Simulation summary

1. BiTa(P₂O₇)₂ (P2₁/c, #14): r2SCAN energy separation between the two highest valence bands 0.00 eV
2. Fe6NiGe6 (Immm): r2SCAN net spin moment 0.00 Bohr magnetons per atom
3. rock-salt SnTe (Fm3̄m, #225): r2SCAN+rVV10 modulus of elasticity in shear 31.7 GPa, Young's modulus of elasticity 77.6 GPa, negative ratio of transverse to axial strain 0.22, mass density 6.45 g/cm^3, modulus of hydrostatic compression 46.8 GPa, universal anisotropy index A^U 2.4 [lab value: shear modulus 20.8 GPa (isotropic average of measured elastic constants), Young's modulus 51.2 GPa (ultrasonic pulse echo), Poisson's ratio 0.3 (ultrasonic pulse echo), density 6.445 g/cm³ (single crystal, 300 K), bulk modulus 44.7 GPa (cubic, single crystal, 150 K, from single-crystal elastic constants)]
4. Zr8Co2Pd (C2/m): r2SCAN unscreened free-electron (Drude) plasma energy 2.30 eV, lowest principal unscreened plasma frequency 2.11 eV, energy of the lowest-lying plasmon 15.32 eV, LSPR quality factor −ε′/ε″ (λ = 633 nm) 0.00, solar absorptance of an opaque sample 41 %, visible light transmission (VLT) through a 10 nm film 21 %
5. Ba₅Ga₅Sb (P6̄m2, #187): r2SCAN enthalpy of formation -0.70 eV/atom
6. CsRbReS₄ (P2₁/m, #11): r2SCAN+rVV10 principal EFG component V_zz at the Cs site 3.25 ×10²¹ V/m², cesium electric field gradient (EFG) asymmetry parameter 1, magnitude of C_Q(Cs) 0.270 MHz, highest nuclear quadrupole resonance frequency of cesium 0.052 MHz, principal EFG component V_zz at the Rb site -2.60 ×10²¹ V/m², rubidium electric field gradient (EFG) asymmetry parameter 0.82
7. Ta₂NbRu (P4/mmm, #123): r2SCAN Re(ε) at 633 nm 0.57, imaginary dielectric function ε_2(633 nm) 39
8. SrNi₄Si₄ (P4₂/nmc, #137): r2SCAN mean Bader atomic volume of strontium 16.1 Å^3, mean Bader atomic volume of nickel 13.4 Å^3, mean Bader atomic volume of silicon 14.2 Å^3
9. Cs₂WBr₄Cl₂ (C2/m, #12): r2SCAN+U+rVV10 shifted to the HSE06 gap refractive index for 589 nm light polarised at an angle of 15° to the a-axis 2.11, principal refractive index at 589 nm (15° from b) 2.17, real part of the refractive index for E ∥ c at 589 nm 2.27
10. HfNb₃Cr₈ (P3m1, #156): r2SCAN net spin magnetisation including spin-orbit coupling 0.16 μB per formula unit
11. Sc₅NS₄ (I4/mmm, #139): r2SCAN imaginary part of the dielectric constant due to interband transitions at 3 eV 1.5, imaginary part of the dielectric constant due to interband transitions at 5 eV 6.2
12. MgSiSe₃ (P2₁/c, #14): r2SCAN+rVV10 average volume per atom 25.5 A^3/atom
13. Ba₂LaAsO₆ (Fm3̄m, #225): r2SCAN principal EFG component V_zz at the Ba site 0.00 ×10²¹ V/m², principal EFG component V_zz at the La site 0.00 ×10²¹ V/m², principal EFG component V_zz at the As site 0.00 ×10²¹ V/m², principal EFG component V_zz at the O site 8.44 ×10²¹ V/m², oxygen electric field gradient (EFG) asymmetry parameter 0.00, magnitude of C_Q(O) 5.22 MHz
14. BaFeF₆ (R3̄m, #166): r2SCAN+U maximum ρλ over the transport axes 49.7 ×10⁻¹⁶ Ω m², transport spin polarisation 100 %
15. SrYIn (Pnma, #62): r2SCAN nearest-neighbour Y–In distance 3.15 Å, nearest-neighbour Sr–In distance 3.46 Å
16. Ta₄GeC₂S (P6̄m2, #187): r2SCAN hyperbolic window width 0.00 eV, mean ε2 over 800–2500 nm (interband only, no Drude term) 40
17. MoSi2-type TaNi₂: r2SCAN magnitude of C_Q(Ni) 8.99 MHz, highest nuclear quadrupole resonance frequency of nickel 4.50 MHz
18. Ti₄Ta₂C₃As₃ (C2/c, #15): r2SCAN Drude plasma frequency 3.02 eV, v_F,rms 3.74 ×10⁵ m/s, ρ_0 × λ 20.8 ×10⁻¹⁶ Ω m², ħω_p,min 2.55 eV, highest plasma frequency ω_p in any direction 3.24 eV, electrical resistivity times electron mean free path (ρ·λ) for transport along the best axis 17.5 ×10⁻¹⁶ Ω m²
19. BaYCuSeS₂ (Cmcm, #63): r2SCAN 5p-projected electron count per Ba site in the occupied bands 6.0, Ba 5p-band center vs. VBM (occupied states) -13.05 eV, 4d-projected electron count per Y site in the occupied bands 1.9, 3d-projected electron count per Cu site in the occupied bands 9.7, Cu 3d-band center vs. VBM (occupied states) -1.82 eV, 4p-projected electron count per Se site in the occupied bands 5.0
20. Ni₅GaSe₂ (I4/mmm, #139): r2SCAN+rVV10 compression modulus 59 GPa
21. ReRh₂Pt₂ (I4/mmm, #139): r2SCAN mean ε2 over 800–2500 nm (interband only, no Drude term) 79
22. Sr₄RhAu (P4/mmm, #123): r2SCAN Drude plasma frequency 1.76 eV, v_F,rms 4.46 ×10⁵ m/s, ρ_0 × λ 72.7 ×10⁻¹⁶ Ω m², ħω_p,min 1.63 eV, highest plasma frequency ω_p in any direction 1.82 eV, electrical resistivity times electron mean free path (ρ·λ) for transport along the best axis 68.1 ×10⁻¹⁶ Ω m²
23. TmRu₂Si₂ (I4/mmm, #139): r2SCAN compression modulus 169 GPa
24. KCoNp₂S₄ (Cmcm, #63): r2SCAN net spin moment 0.00 Bohr magnetons per atom